First-principles data

- monoclinic CaMgTaN3 in C2: DFT-HSE06 average bond length from Ta to its 5 closest atoms 2.049 angstrom
- chalcopyrite zinc germanium arsenide: SCAN+rVV10 (remark: doubtful: it includes the strain energy of another functional's geometry) ΔHf -0.17 eV atom⁻¹; vs experiment: formation enthalpy = -73.2 kJ/mol, or -0.19 eV/atom
- monoclinic Pb3SnSeSTe2 in Pm, superlattice with a 2 + 2 repeat: r²SCAN+rVV10 (remark: doubtful: the cells may differ in a second way, such as a distortion that only some of them made, so their differences needn't come from the stated change) E_onset (α = 10 μm⁻¹) 1.354 eV, reflectance (589 nm) 55.48 %, refractive index at 589 nm 5.698, 589 nm extinction coefficient 2.516
- trigonal Ir3PtCo2 in P3m1: DFT-HSE06 (remark: doubtful: it includes the strain energy of another functional's geometry) ΔHf -0.04 eV atom⁻¹
- InSnCu2 in P-6m2, 1 + 1 superlattice: DFT-r2SCAN density ρ 8.115 g/cm^3, average nearest-neighbor distance 2.599 angstrom, length of lattice vector a 4.106 angstrom, cell length c 5.055 angstrom, average bond length from Sn to its 6 closest atoms 2.682 angstrom, average bond length from In to its 6 closest atoms 2.690 angstrom
- monoclinic MoWIr2Co4 in Cm, superlattice with a 2 + 2 repeat: DFT-PBEsol calculated band gap Eg 0.00 eV
- CrB-type vanadium monoboride: DFT-r2SCAN calculated band gap Eg 0.00 eV; vs experiment: band gap = 0 eV (metallic, no gap)
- tetragonal TaNbWAl in P4mm, superlattice with a 3 + 3 repeat: MS-B86bl DOS near EF (about ±0.4 eV) 0.648 states/eV per atom
- tetragonal MgAs2 in I4122: MACE-MPA-0 (machine-learned potential) c44 14.60 GPa, Poisson's ratio νH in the Hill approximation 0.390
- orthorhombic MoWRhCo in Pmmm, superlattice with a 1 + 1 repeat: WC calculated band gap Eg 0.00 eV
- C11b Cr2Al in I4/mmm: PET-OMat-S (machine-learned potential) c44 95.59 GPa, Poisson's ratio νH in the Hill approximation 0.142, aggregate compressional wave velocity VP 6.514 km/s, polycrystalline transverse sound velocity 4.206 km/s, Debye characteristic temperature from elastic data 586.6 K
- monoclinic KBiSTe in P21/m: DFT-r2SCAN CBM effective mass 0.21 m_0
- cubic SiTe2 (silicon ditelluride) in Pa-3: DFT-r2SCAN length of lattice vector a 6.797 angstrom, density ρ 5.993 g/cm^3, average nearest-neighbor distance 2.790 angstrom, average bond length from Si to its 6 closest atoms 2.790 angstrom; vs experiment: SiTe2 (CdI2 type, P-3m1): density = 4.39 g/cm³ (pycnometry)
- TaIr5 in C2/m: DFT-PBEsol DOS near EF (about ±0.4 eV) 0.830 states/eV per atom
- orthorhombic CrFeCoRu in Pmm2, superlattice with a 2 + 2 repeat: DFT-PBEsol (remark: doubtful) net magnetic moment μ 0.04 μB/atom
- monoclinic V2Rh in C2/m: DFT-HSE06 ΔHf -0.39 eV atom⁻¹
- monoclinic NaLiTiCrSe4 in P2/m, superlattice with a 1 + 1 repeat: DFT-r2SCAN calculated band gap Eg 0.00 eV
- cubic Ni6SnSb in Fm-3m, superlattice with a 1 + 1 repeat: DFT-PBEsol ΔHf -0.22 eV atom⁻¹
- hexagonal Rh6FeIr in P-6m2, superlattice with a 1 + 1 repeat: LDA (VWN) DOS near EF (about ±0.4 eV) 1.282 states/eV per atom, spin polarization ratio near the Fermi energy 11.55 %, largest on-site spin moment 2.921 μ_B
- orthorhombic Ni3HgAlGa in Pmmm, superlattice with a 2 + 2 repeat: DFT-PBEsol volume 12.9 Å³/atom
- MoCo3Ni4 in I4/mmm: DFT-r2SCAN net magnetic moment μ 0.86 μB/atom
- hexagonal MnCrS4 in P-6m2, superlattice with a 1 + 1 repeat: DFT (LDA) net magnetic moment μ 0.17 μB/atom
- sylvite (potassium chloride): r²SCAN+D4 Γ-point frequency of the computational cell's topmost phonon branch 148.7 cm⁻¹
- 1T-germanium disulfide in P-3m1: DFT (LDA) ΔHf -0.37 eV atom⁻¹; vs experiment: GeS2 (P21/c): formation enthalpy = -125 kJ/mol, or -0.431 eV per atom (at 298 K, by fluorine bomb calorimetry)
- CaMg2Se3 in P-3m1: PET-OMat-S+D3(BJ) (machine-learned potential) volume 21.7 Å³/atom
- rhombohedral NbSeS in R3m, superlattice with a 1 + 1 repeat: vdW-DF3-opt1 volume 20.2 Å³/atom
- Cu3Au-type Pd3Sn: PET-MAD-S 1.6 (machine-learned potential) ΔHf -0.50 eV atom⁻¹
- trigonal Au3PdIn in P3m1: HSE12s DOS near EF (about ±0.4 eV) 0.270 states/eV per atom
- orthorhombic Ag2SiSTe2 in Cmc21: DFT-r2SCAN hole effective mass (harmonic mean over directions) 0.682 m_0
- rhombohedral NbMoS4 in R3m, superlattice with a 1 + 1 repeat: BEEF-vdW calculated band gap Eg 0.00 eV
- tetragonal Ti4NiPt in P4/nmm, superlattice with a 2 + 2 repeat: DFT-PBEsol Debye characteristic temperature from elastic data 390.6 K
- tetragonal HfZrNi2Ge4 in P4mm: MS1 DOS near EF (about ±0.4 eV) 0.618 states/eV per atom